Calculated properties

MnCl$_{3}$ in R3, No. 146
functional: rVV10
net spin moment: 0.25 Bohr magnetons per atom

VLaLiAs$_{2}$ in Pmmm, No. 47
functional: DFT-PBEsol
net spin moment: 0.42 Bohr magnetons per atom

WVSe3Te in P3m1
functional: rev-vdW-DF2
net spin moment: 0.14 Bohr magnetons per atom

CoRu$_{3}$ in Pmm2, No. 25
functional: DFT-PBEsol
net spin moment: 0.11 Bohr magnetons per atom

MnSe in I$\bar{4}$m2, No. 119, -3.6% biaxial strain in the (110) plane
functional: revPBE
net spin moment: 0.00 Bohr magnetons per atom

Mn$_{2}$AsPS$_{6}$, 2D sheet
functional: SCAN
net spin moment: 0.80 Bohr magnetons per atom

NiAg$_{2}$GeO$_{4}$ in Pmm2, No. 25, +1% biaxial strain in the (001) plane
functional: DFT-PBEsol
net spin moment: 0.08 Bohr magnetons per atom

PtNi in P$\bar{6}$m2, No. 187
functional: DFT-PBEsol
net spin moment: 0.51 Bohr magnetons per atom
measured: PtNi (disordered, Fm-3m): saturation moment per atom 0.25 μB (disordered, vibrating sample magnetometer)

Ti$_{2}$ZrNbO$_{8}$ in Pmm2, No. 25
functional: DFT-PBEsol
net spin moment: 0.06 Bohr magnetons per atom

GaCoW$_{2}$ in Fm$\bar{3}$m, No. 225
functional: PW91
net spin moment: 0.29 Bohr magnetons per atom

FeCo in Pm$\bar{3}$m, No. 221, -2% uniaxial strain along [111]
functional: DFT (LDA)
net spin moment: 2.14 Bohr magnetons per atom
measured: unstrained FeCo (Pm-3m): saturation moment per atom 2.5 μB (0 K)

CrBr$_{2}$ in P$\bar{1}$, No. 2, -1% biaxial strain in the (001) plane
functional: PBE+D3(BJ)
net spin moment: 0.00 Bohr magnetons per atom

VOCl, sheet, -1% biaxial strain in its plane
functional: hybrid DFT (HSE06)
net spin moment: 0.67 Bohr magnetons per atom

Ni$_{6}$Pd$_{3}$PtCo$_{2}$ in Pmm2, No. 25
functional: DFT (LDA)
net spin moment: 0.75 Bohr magnetons per atom

PtCo in Pm$\bar{3}$m, No. 221, on the lattice of CoFe
functional: RPBE
net spin moment: 1.07 Bohr magnetons per atom
measured: unstrained PtCo (P4/mmm): saturation moment per atom 1.2 μB (magnetization)

VS$_{2}$, 2D sheet, +2% biaxial strain in its plane
functional: PBE+U
net spin moment: 0.33 Bohr magnetons per atom

cubic Heusler GaMnNi$_{2}$
functional: DFT-PBEsol
net spin moment: 0.99 Bohr magnetons per atom
measured: saturation moment per atom 1.05 μB

MnTlRbO$_{4}$ in P1, No. 1
functional: PBE+U
net spin moment: 0.14 Bohr magnetons per atom

CoRhAs in P-62m
functional: LAK
net spin moment: 0.58 Bohr magnetons per atom

VSeTe in R3m, No. 160
functional: optB88-vdW
net spin moment: 0.28 Bohr magnetons per atom

rutile MoO$_{2}$ in P4$_{2}$/mnm, No. 136
functional: DFT-PBEsol
net spin moment: 0.62 Bohr magnetons per atom

FeMn$_{2}$B$_{2}$O$_{6}$ in Pnnm, No. 58
functional: DFT (r2SCAN)
net spin moment: 0.00 Bohr magnetons per atom

NbRuBa$_{2}$O$_{6}$ in P4/mmm, No. 123, +3% uniaxial strain along [110], other dimensions held
functional: DFT (LDA)
net spin moment: 0.08 Bohr magnetons per atom

VCuKN$_{2}$ in P$\bar{4}$m2, No. 115, -1.5% biaxial strain in the (001) plane, other dimensions held
functional: DFT (LDA)
remark: doubtful
net spin moment: 0.02 Bohr magnetons per atom

RhCo in R-3m
functional: TPSS
net spin moment: 1.15 Bohr magnetons per atom

NiRu$_{5}$Ta$_{2}$Ti$_{2}$ in P4mm, No. 99, -1.2% uniaxial strain along [100]
functional: DFT-PBEsol
net spin moment: 0.06 Bohr magnetons per atom

Bi$_{2}$Mn$_{2}$Ba$_{2}$O in P6$_{3}$/mmc, No. 194
functional: DFT (r2SCAN)
remark: not the ground state
net spin moment: 1.42 Bohr magnetons per atom

A15 V3Ge in Pm-3n, on the lattice of V3Si
functional: DFT (LDA)
net spin moment: 0.00 Bohr magnetons per atom

HfVN2 in P4/mmm, -2.4% uniaxial strain along [100]
functional: DFT (r2SCAN)
remark: not the ground state
net spin moment: 0.52 Bohr magnetons per atom

FePt2Ni3 in P4/mmm, +2% biaxial strain in the (001) plane
functional: DFT-PBEsol
net spin moment: 0.89 Bohr magnetons per atom

beta-Cu$_{2}$P$_{2}$O$_{7}$ in C2/m, No. 12
functional: DFT (r2SCAN)
net spin moment: 0.18 Bohr magnetons per atom

Mn2AlB2 MAB phase in Cmmm
functional: DFT-PBE
net spin moment: 0.11 Bohr magnetons per atom